DFT results

formula	symmetry	case	functional	remark	valence band maximum below the vacuum level [eV]	experiment
LiScS2 (11-20)	P-6m2	film thickness 13.0 Å	PBEsol	-	5.06	-
GaAlAsP (010)	Cm	film thickness 17.7 Å	PBEsol	-	5.31	-
wurtzite MgTe (11-20)	-	film thickness 11.4 Å	PBE+D3(BJ)	-	5.86	-
2H delafossite AuAlO2 (10-10)	-	film thickness 5.1 Å	HSE06@PBE	-	5.28	-
Bi3SbSeTe5	Cm	sheet, 3 layers	optB88-vdW	doubtful	4.75	-
InBP2 (11-20)	P3m1	film thickness 7.2 Å	r2SCAN	-	5.02	-
chalcopyrite MgSiN2	I-42d	(110) surface, 8.1 Å film	HSE06@PBE	-	6.22	-
InGaO3 (0001)	R-3	film thickness 14.1 Å	PBE+D3	-	6.27	-
rhombohedral Sb2Se3	-	freestanding sheet, 2-layer slab	HSE06	-	5.49	Sb2Se3 (orthorhombic, Pbnm setting, Pnma): ionisation energy = 5.13 eV ((100) face, XPS valence band edge and secondary electron cut-off)
GaAl3As3Sb (010)	Cm	film thickness 4.1 Å	PBE0@PBE	-	6.12	-
Ga3As2Sb	I-4m2	(100) surface, 10.3 Å film	PBEsol	-	4.67	-
SnO	Pmn21	sheet, 2 layers	optB88-vdW	-	5.13	SnO (P4/nmm): ionisation energy = 4.65 eV (film, p-type, measured in air, photoelectron spectroscopy in air)
GeBi2Te4	R3m	freestanding sheet, 1-layer	LDA	doubtful	4.85	-
tetragonal rutile SnO2 (100)	-	film thickness 11.9 Å	revPBE	-	7.93	SnO2 (P42/mnm): ionisation energy = 7.9 eV
KCl	-	(110) slab, ~8 Å thick, outermost K replaced by Na	PBEsol	-	6.05	-
Al2CO (11-20)	P-6m2	film thickness 8.6 Å	HSE06@PBE	-	5.73	-
InGaAlP3 (010)	Imm2	film thickness 7.9 Å	HSE06@PBE	-	5.81	-
AlH3	Pnnm	(010) surface, 7.3 Å film	PBEsol	doubtful: the cells may differ in a second way, such as a distortion that only some of them made, so their differences needn't come from the stated change	7.00	-
BeZnO2	I-42d	(110) surface, 9.1 Å film	PBE	-	6.30	-
α-quartz GeO2 (0001)	P3_221	film thickness 7.6 Å	r2SCAN	-	8.60	-
AlN (110)	Fm-3m	film thickness 10.1 Å	PBE	-	4.56	AlN (P63mc): ionisation energy = 9.5 eV (air-exposed epitaxial film, unchanged after sputter and anneal, synchrotron ARUPS)
2H-Ge (11-20)	-	H-passivated thin film, t = 4.1 Å	HSE06	-	5.84	-
YNbO4 (001)	P2/c	film thickness 5.3 Å	PBEsol	-	7.27	-
InScO3 (11-20)	R3c	film thickness 8.2 Å	PBE	-	6.54	-
SnSi2Ge3 (11-20)	P3m1	H-passivated thin film, t = 8.1 Å	PBEsol	-	4.53	-
WSe2	-	V_Se[0] in a sheet, supercell of 36 atoms	WC	-	5.31	-
In3Al2As2Sb3 (100)	Imm2	film thickness 6.7 Å	PBE	-	4.71	-
SnSe2	-	Sn_Se[0] in a sheet, 36-atom simulation cell, biaxially strained in-plane by +1.5%	HSE06	doubtful	5.65	-
SnSiO4 (100)	P-42_1m	film thickness 6.7 Å	LDA	-	7.80	-
Sb2Se2Te	R-3m	freestanding sheet, 2-layer slab	PBE+D3(BJ)	-	5.08	-
SnGeSTe (010)	Cm	film thickness 4.2 Å	WC	-	4.83	-
B1 SrS (001)	-	film thickness 14.8 Å	HSEsol	-	5.22	-